Task: estimate the r²SCAN result for NbHfSrNaO6 (No. 131).
Answer: volume per atom 13.1 Å³ per atom

Q: What does GGA-PBEsol give for Pd2HfZrSi4 (No. 6)?
A: The volume per atom is 15.9 Å³ per atom.

Q: What does GGA-PBEsol give for Ag3AlGa2S6 (P31m) (P31m order with 33% unlike pairs)?
A: The volume per atom is 18.2 Å³ per atom.

Task: estimate the SOGGA11 result for Al5CuRh4 (No. 123).
Answer: volume per atom 13.5 Å³ per atom

Q: What does SevenNet-l3i5 (machine-learned potential) give for InIrSr (No. 62)?
A: The volume per atom is 24.4 Å³ per atom.

Q: What does GGA-PBEsol give for TaBa2O4 (No. 139) (-0.8% [001] uniaxial strain)?
A: The volume per atom is 15.6 Å³ per atom.

Task: estimate the mBEEF result for In2AuIrCd4 (No. 187).
Answer: volume per atom 20.6 Å³ per atom

Q: What does PET-MAD-S 1.6+D3(BJ) (machine-learned potential) give for C14H12F12I2N2 (No. 2) (under 6 GPa)?
A: The volume per atom is 9.2 Å³ per atom.
Measurements on C14H12F12I2N2 (P-1) at ambient pressure find a volume of 12.08 Å³/atom (90 K, diffraction).

Q: What does r²SCAN give for ZrZnCu2Se4 (No. 5)?
A: The volume per atom is 23.1 Å³ per atom.

Task: estimate the HISS result for CuAuBiSn2 (P3m1).
Answer: volume per atom 23.4 Å³ per atom

Task: estimate the r²SCAN result for Ti4HfSiN2 (P-6m2).
Answer: volume per atom 13.5 Å³ per atom

Task: estimate the r²SCAN result for Ag3Cu3Pt (Cmcm) (-0.5% biaxial strain in the (100) plane).
Answer: volume per atom 14.5 Å³ per atom

Q: What does EAM (force field) give for NiPt5Fe4 (No. 123)?
A: The volume per atom is 12.8 Å³ per atom.

Q: What does GGA-PBEsol give for gamma-TeO2 (No. 19)?
A: The volume per atom is 14.9 Å³ per atom.
In the lab, it shows a volume of 15.23 Å³/atom (diffraction).

Task: estimate the PET-OMAD-S (machine-learned potential) result for Al2In2Li4Se3S5 (No. 1).
Answer: volume per atom 22.1 Å³ per atom

Task: estimate the r2SCAN+rVV10 result for ordered WS0.5Se1.5 (No. 25).
Answer: volume per atom 20.1 Å³ per atom

Q: What does PET-OMAD-S (machine-learned potential) give for Rb2ZrI3Br3 (R-3m) (at 3 GPa)?
A: The volume per atom is 32.5 Å³ per atom.

Q: What does HSEsol+SOC give for Cr4Mg (I4/m)?
A: The volume per atom is 12.0 Å³ per atom.

Q: What does r2SCAN+D3(BJ) give for C14H16Cl2N2O6 (No. 2) (under 1.5 GPa)?
A: The volume per atom is 8.6 Å³ per atom.
As measured, C14H16Cl2N2O6 (P-1) at ambient pressure has a volume of 9.91 Å³/atom (180 K, diffraction).

Q: What does r²SCAN give for GdPd2Si2 (I4/mmm) (-3% uniaxial strain along [001])?
A: The volume per atom is 17.1 Å³ per atom.

Task: estimate the r²SCAN result for Ni4Zr4Si3Ge (No. 6).
Answer: volume per atom 15.0 Å³ per atom

Q: What does GGA-PBEsol give for alpha-AgSbS2 (No. 15) ((100) in-plane biaxial strain of +2.4%)?
A: The volume per atom is 22.6 Å³ per atom.
When unstrained AgSbS2 (C2/c) is measured, the volume is 23.17 Å³/atom (diffraction).

Q: What does MACE-MPA-0 (machine-learned potential) give for MnLaSi (No. 129)?
A: The volume per atom is 21.0 Å³ per atom.

Q: What does optPBE-vdW give for AlCo4Mn2Ge (No. 166)?
A: The volume per atom is 11.7 Å³ per atom.